Computed values

HgTe (space group F-43m) was studied in HSE, where its bulk modulus B equals 40 GPa. In the lab, HgTe (F-43m) shows a bulk modulus of 43 GPa (zincblende). NaCl-type KI was studied in HSE06+D3, where its bulk modulus B equals 15 GPa. Experiment gives it a bulk modulus of 12 GPa (B1 (NaCl-type)). sperrylite (PtAs2) was studied in rev-vdW-DF2, where its bulk modulus B equals 141 GPa. Measurements on it find a bulk modulus of 224 GPa (cubic pyrite, powder, synchrotron X-ray diffraction in diamond anvil cell). orthorhombic Ba2YCu3O7 (space group Pmmm, No. 47) was studied in PBE+D3, where its bulk modulus B equals 121 GPa. In experiments on it, the bulk modulus is 72.5 GPa (200 K, bulk YBCO with microcracks). Within PBE0, γ-Sn3N4 is found to have a bulk modulus B of 199 GPa. Measurements on Sn3N4 (Fd-3m) find a bulk modulus of 149 GPa (γ, spinel, equation of state). Within optB86b-vdW, rhombohedral Na3Li(SO4)2·6H2O (space group R3c, No. 161) is found to have a bulk modulus B of 33 GPa. Within PBEsol, Reuss's bound at 300 K, on the crystal relaxed again in that, alpha-Fe2O3 is found to have a bulk modulus B of 171 GPa. In the lab, it shows a bulk modulus of 207 GPa (corundum type (alpha), single crystal, single-crystal XRD compression). Within optB88-vdW, Reuss's bound, as under hydrostatic pressure, rutile GeO2 (space group P42/mnm, No. 136) is found to have a bulk modulus B of 209 GPa. As measured, it has a bulk modulus of 265 GPa (rutile, single crystal, isothermal, K' assumed 4, diamond anvil cell XRD). cubic Fe3Si (space group Fm-3m, No. 225) was studied in BLYP, where its bulk modulus B equals 193 GPa. skutterudite CoSb3 was studied in PET-MAD, Reuss's bound at 300 K, on a structure that the potential relaxed and DFT didn't, where its bulk modulus B equals 84 GPa. In experiments on it, the bulk modulus is 84 GPa (skutterudite). Within GGA-PBE, fluorite-type SrF2 is found to have a bulk modulus B of 65 GPa. Experimentally, SrF2 (Fm-3m) has a bulk modulus of 71.4 GPa (adiabatic). hübnerite (MnWO4) was studied in vdW-DF2, where its bulk modulus B equals 114 GPa. Experimentally, MnWO4 (P2/c) has a bulk modulus of 131 GPa (single crystal, high-pressure single-crystal diffraction of Macavei and Schulz). Within r²SCAN, thenardite-type Cd2SiO4 is found to have a bulk modulus B of 130 GPa. Measurements on it find a bulk modulus of 119.5 GPa (thenardite structure, high-pressure structure refinement). Within r2SCAN+rVV10, LiIn (space group Fd-3m) is found to have a bulk modulus B of 41 GPa. In the lab, it shows a bulk modulus of 39 GPa (NaTl type). Within GGA-PBE, NaVSi2O6 pyroxene is found to have a bulk modulus B of 111 GPa. Experiment gives it a bulk modulus of 114.7 GPa (single crystal, single-crystal XRD in diamond-anvil cell to 11 GPa). Within LDA, Mn3Al2Si3O12 (space group Ia-3d) is found to have a bulk modulus B of 182 GPa. In the lab, Mn3Al2Si3O12 (Ia-3d) shows a bulk modulus of 177.6 GPa (isothermal).